{"formula": "MgO", "case": "+4.5% shear deformation between [001] and [110]", "xc": "PBE+D3(BJ)", "average electron effective mass [m_e]": 0.35}
{"formula": "ordered Zr0.5Hf0.5C", "sg": "#123", "xc": "PET-OMAD-S (machine-learned potential)", "average volume per atom [A^3/atom]": 12.5}
{"formula": "BN", "sg": "#187", "expt.": "BN (cubic, F-43m): electron mobility 200 cm²/(V s) (300 K), hole mobility 500 cm²/(V s) (5e+18 carriers per cm³, Hall mobility, p-type); BN (zincblende, F-43m): electron mobility 200 cm²/(V s) (n-type, highest achieved, donor density 6e16 cm-3)", "xc": "PBEsol on HSE06 bands + SOC", "300 K electron mobility averaged over x, y and z [cm2/V·s]": 35.34, "electron mobility perpendicular to the c axis at 300 K [cm2/V·s]": 50.90, "electron mobility along the c axis at 300 K [cm2/V·s]": 4.236, "electron mobility μn (avg. in strained plane, T = 300 K) [cm2/V·s]": 50.90, "electron drift mobility at 300 K, perpendicular to the strain plane [cm2/V·s]": 4.236, "300 K hole mobility μp, avg. over crystal directions [cm2/V·s]": 91.80}
{"formula": "IrRu5", "sg": "P-6m2", "xc": "DFT (PBEsol)", "average volume per atom [A^3/atom]": 13.4}
{"formula": "cubic Cl2Sr", "case": "pressure: 1.5 GPa", "expt.": "Cl2Sr (Fm-3m) at ambient pressure: band gap 7.5 eV (Cl K and L2)", "xc": "revPBE+D3", "theoretical energy gap [eV]": 5.72}
{"formula": "As2BGa", "sg": "#115", "xc": "PET-OMAD-S (machine-learned potential)", "formation energy per atom [eV atom⁻¹]": 0.01}
{"formula": "TeZn", "expt.": "volume 28.22 Å³/atom (diffraction)", "xc": "RPBE", "average volume per atom [A^3/atom]": 30.8}
{"formula": "AuGaLa", "sg": "#194", "xc": "vdW-DF-C09", "remark": "without LO-TO splitting", "highest-frequency Γ mode without LO–TO splitting [cm⁻¹]": 199}